DFT results

| Crystal | Space group | Case | Functional | Result | lab value |
|---|---|---|---|---|---|
| NiAs-type CoSb | P6₃/mmc, No. 194 | (101̄1)-oriented surface | RPBE | DFT-RPBE adsorption energy E_ads of H 0.06 eV; DFT-RPBE adsorption energy E_ads of S -0.26 eV; ΔE_H* − ΔE_S* (RPBE) 0.31 eV | - |
| ScTiC | Pmmn | - | r²SCAN | magnetization M 0.0 Bohr magnetons per atom | - |
| Sc2Ge3Te | Cmcm | - | r²SCAN | bulk modulus K 71 GPa | - |
| CsScF₄ | Pmmn, No. 59 | - | r²SCAN | modulus of elasticity in shear 19 GPa; Young's modulus 48 GPa | - |
| Lu₅Co₆Ni₅ | Imm2, No. 44 | - | r²SCAN | maximum local magnetic moment 1.75 Bohr magnetons; magnetic polarization J 0.41 T; unsigned degree of spin polarisation at EF 39 %; min(E_non-FM) − EFM 27 meV per magnetic atom | - |
| Sc₂CSe | P6₃/mmc, No. 194 | - | r²SCAN | crystal density 4.59 g/cm^3; energy relative to competing phases -68 meV atom⁻¹; atomisation energy per atom 5.94 eV per atom; Fermi-level density of states 0.05 per eV per atom | - |
| Sr₄Cd₂As₂Se₃ | P6₃/mmc, No. 194 | - | r2SCAN+rVV10 | formation enthalpy -1.6 eV per atom | - |
| Zr₁₉C₁₆As₄ | R3̄m, No. 166 | - | r²SCAN | formation enthalpy -1.0 eV per atom | - |
| Al₃₈VN₃₉ | Cm, No. 8 | neutral nitrogen-site vacancy (v_N) | r²SCAN | change in net magnetic moment per vacancy 1 Bohr magnetons | - |
| Al₂₃SnB₈N₃₂ | P1, No. 1 | - | r²SCAN | cell volume per atom 10 Å³ per atom | - |
| LuNiAs | F4̄3m, No. 216 | - | r²SCAN | bulk modulus K 117 GPa | - |
| Al2HfS4 | P63/mmc | - | r2SCAN+D4 | cell volume per atom 20 Å³ per atom | - |
| Zr₃Ni₅Pt₄ | C2/m, No. 12 | - | r²SCAN | magnetization M 0.0 Bohr magnetons per atom | - |
| BiTa₂₉N₅₀ | Amm2, No. 38 | - | r²SCAN | magnetization M 0.0 Bohr magnetons per atom | - |
| CdCrO₄ | Pmn2₁, No. 31 | - | r2SCAN+U | magnetization M 0.0 Bohr magnetons per atom | - |
| Mg13Mn17O48 | P-1 | - | r2SCAN+U | crystal density 4.20 g/cm^3; energy relative to competing phases 35 meV atom⁻¹ | - |
| K₂W₃S₄ | Pm3̄m, No. 221 | (1 0 0)-oriented surface | r²SCAN | surface energy 0.3 J/m2 | - |
| Lu2Mn3O6 | P-1 | - | HSE | calculated Eg 2.9 eV | - |
| MgGa₃OS₄Cl | P3̄m1, No. 164 | - | r2SCAN+rVV10 | crystal density 3.60 g/cm^3; energy relative to competing phases 77 meV atom⁻¹; atomisation energy per atom 4.01 eV per atom | - |
| Sc₃RhS₆ | F222, No. 22 | - | G0W0@r2SCAN | calculated minimum direct gap minus fundamental gap from G0W0, excluding exciton binding 0.25 eV | - |
| MoTe₂O₇ | P1̄, No. 2 | - | r2SCAN+rVV10 | cell volume per atom 14 Å³ per atom | MoTe2O7 (P21/c): volume 14.65 Å³/atom (diffraction) |
| Sr₂MgGeO₅ | Ima2, No. 46 | - | r²SCAN | magnetization M 0.0 Bohr magnetons per atom | - |
| ThTa26C27 | Fm-3m | - | r²SCAN | bulk modulus K 323 GPa | - |
| NiPtTe2 | R3m | - | r2SCAN+rVV10 | modulus of elasticity in shear 24 GPa; Young's modulus 63 GPa | - |
| Ca₂UN₃ | C2/m, No. 12 | - | r²SCAN | modulus of elasticity in shear 77 GPa; Young's modulus 194 GPa | - |
| InGa₁₄Sb₃As₁₂ | I4̄, No. 82 | - | r2SCAN+rVV10 | calculated Eg 0.8 eV | - |
| CsGaAl₂Sb₂Se₂ | I4̄m2, No. 119 | - | r2SCAN+rVV10 | cell volume per atom 29 Å³ per atom | - |
| Li3MnAu4Sn4 | P-43m | (111) surface, slab: large | RPBE | DFT-RPBE adsorption energy E_ads of H 0.11 eV; CO adsorption energy (RPBE) -0.42 eV; RPBE adsorption energy difference ΔE_H − ΔE_CO 0.53 eV | - |
| Sr₂BiInO₆ | P2₁/c, No. 14 | - | HSE | calculated Eg (direct) 2.25 eV; calculated band gap including spin-orbit coupling 2.25 eV | - |
| AcZrO₂N | Pnma, No. 62 | - | r²SCAN | clamped-ion dielectric permittivity ε(∞) 6.15; lowest optical phonon frequency ω_opt(Γ) 57 1/cm; wavenumber of the highest vibrational mode at the Brillouin zone center with TO–LO splitting 764 1/cm | - |
| Ca₂Ni₃O₈ | C2/m, No. 12 | (3 1 1̄)-oriented surface, spin-restricted | r2SCAN+U+rVV10 | ionisation energy 6.2 eV | - |
| Nb₃Te₂Br₄ | P1̄, No. 2 | - | r2SCAN+D4 | exfoliation energy 12.6 meV/Å^2 | - |